DFT results

| compound | symmetry | case | functional | result | experiment |
|---|---|---|---|---|---|
| orthorhombic MoO9W2 | Cmmm | [001], [010] shear strain component = +0.75% | PBEsol | average nearest-neighbor distance 1.901 Å; minimum first-shell coordination distance d_min of O 1.897 Å; largest O–ligand distance in the first coordination shell 1.908 Å | - |
| In3AsSb2 | P3m1 | - | PBE | cell volume per atom 34.2 Å³/atom | - |
| tetragonal Br6NaPb2Rb | P4/mmm | - | LDA | average electron effective mass 0.17 m0 | - |
| K2PdF4 | I4/mmm | - | PW91 | electronic density of states near the Fermi level (within about 0.2 eV) 0.243 states/eV per atom | - |
| rhombohedral GaO3Sc | R3m | - | PBEsol | lowest ω_opt(Γ) (< 0 if imaginary) 100.5 1/cm; mean electronic dielectric constant ε∞ 4.832; zero-frequency electronic refractive index (directional average) 2.198; ne − no -0.099 | - |
| 4H-SnS2 | P63mc | - | GW (G₀W₀@PBE) | calculated minimum direct band gap 2.426 eV | SnS2 (CdI2 type, P-3m1): smallest direct gap = 2.88 eV (single crystal, forbidden direct transitions, optical absorption) |
| Ni6GaAl | P4/mmm | - | r2SCAN | electronic density of states near the Fermi level (within about 0.2 eV) 0.579 states/eV per atom; spin polarization around the Fermi energy -62.29 %; maximum spin magnetic moment on a single atom 0.337 μ_B | - |
| Al2Cu | P4/mmm | - | PBE | cell volume per atom 16.4 Å³/atom | Al2Cu (I4/mcm): volume = 14.96 Å³/atom (diffraction) |